Computed values

Compound  Space group  Theory  Remark  Result  measured
Ag2(SH)Cl  P4mm  HSE06  -  calculated lowest direct bandgap 3.88 eV; calculated band-gap energy (incl. SOC) 2.22 eV  -
Sr6PaO8  Fm-3m, #225  HSE06  -  calculated lowest direct bandgap 1.15 eV  -
SrAl2Si2O8  C2/c  HSE06  -  calculated lowest direct bandgap 6.56 eV; calculated band-gap energy (incl. SOC) 6.54 eV  -
BiClF2  Cmcm, #63  r2SCAN+rVV10  -  calculated lowest direct bandgap 4.07 eV; calculated band-gap energy (incl. SOC) 3.18 eV  -
TeSe2  P2_1/c, #14  r2SCAN+rVV10  -  calculated lowest direct bandgap 1.00 eV; calculated band-gap energy (incl. SOC) 0.86 eV  -
AcBeNpN3  P2_1/m, #11  HSE06  -  calculated lowest direct bandgap 0.85 eV  -
double perovskite Ba2NdNbO6  -  HSE06  4f levels left out  calculated lowest direct bandgap 4.59 eV  -
tellurite (TeO2)  -  HSE06  -  calculated lowest direct bandgap 3.29 eV; calculated band-gap energy (incl. SOC) 3.21 eV; calculated minimum direct band gap with spin-orbit coupling 3.21 eV  optical gap 3.7 eV (optical absorption)